Calculated properties

r²SCAN gives Ti9Nb (P-6m2) (at 10 GPa) a lattice constant a of 2.857 Å, a lattice constant c of 22.94 Å, a density of 5.365 g/cm³ and a mean distance to the nearest neighbour of 2.801 Å.
r²SCAN gives Nb2O9Pb3Zr (P4/mmm) (+1% biaxial strain in the (001) plane) a strain normal to the (001) plane of -0.621 %.
PBEsol predicts that O3RuSb (P4mm) has a lattice constant a of 4.033 Å, a lattice constant c of 3.799 Å, a density of 7.275 g/cm³ and a mean distance to the nearest neighbour of 2.025 Å.
r²SCAN gives Al4Ga2N3Sb3 (P3m1) (remark: doubtful: it includes the strain energy of another functional's geometry) an energy of formation of -0.37 eV/atom.
PBEsol predicts that AlAsBN (R3m) (remark: without LO-TO splitting) has a top optical phonon of 864 cm-1.
PBEsol predicts that vanadium disilicide (I4/mmm) has a density of states within about 0.2 eV of the Fermi level of 0.402 states/eV per atom and a mean Fermi velocity of 5.035 10⁵ m/s.
rigid-ion Morse (force field) predicts that O8SiSn3 (R-3) (+2.4% biaxial strain in the (0001) plane) has a volume of 10.7 Å³/atom.
PBEsol predicts that LiSe3Ta (R-3c) (remark: doubtful) has a density of states within about 0.2 eV of the Fermi level of 0.118 states/eV per atom.
r²SCAN+D3(BJ) gives MgPb (P4/mmm) (+1.2% biaxial strain in the (001) plane) (remark: doubtful: it relaxed to a cell whose proportions differ from the given one's by over 8%) a density of states within about 0.2 eV of the Fermi level of 0.403 states/eV per atom, a mean Fermi velocity of 13.14 10⁵ m/s, an energy relative to the unstrained cell of 2.284 meV/atom and a mean in-plane stress, positive in tension of 0.656 GPa.
HSE06@PBE gives Sr2HfSnO6 (P4/mmm) (at 5 GPa) a calculated band gap of 4.85 eV.
HSE06 predicts that Ge5Si7 (P3m1) has a calculated smallest direct gap of 1.411 eV.
When GaAs (sphalerite, F-43m) is measured, the band gap is 1.42 eV (298 K). GW (G0W0 from PBE) gives 2H-gallium arsenide a calculated smallest direct gap of 1.179 eV.
Experimentally, LaBi3 (Pm-3m) has a = 4.99 Å. PBEsol predicts that LaBi3 (Pm-3m) has a density of 10.55 g/cm³, a mean distance to the nearest neighbour of 3.493 Å, a lattice constant a of 4.940 Å and a mean distance from the La site to its 12 nearest neighbours of 3.493 Å.
Experimentally, CdZn4S5 (alloy, F-43m) has a band gap of 3.25 eV (film, 190 nm, optical absorption). PBE gives CdZn4S5 (I-4m2) (+3% biaxial strain in the (110) plane) a calculated band gap of 1.47 eV.
Experiment gives KCl (Fm-3m) a band gap of 8.7 eV. PBEsol gives rock-salt KCl (Fm-3m) a calculated smallest direct gap of 5.031 eV.
WC predicts that strontium disulfide (I4/mmm) has a volume of 25.3 Å³/atom.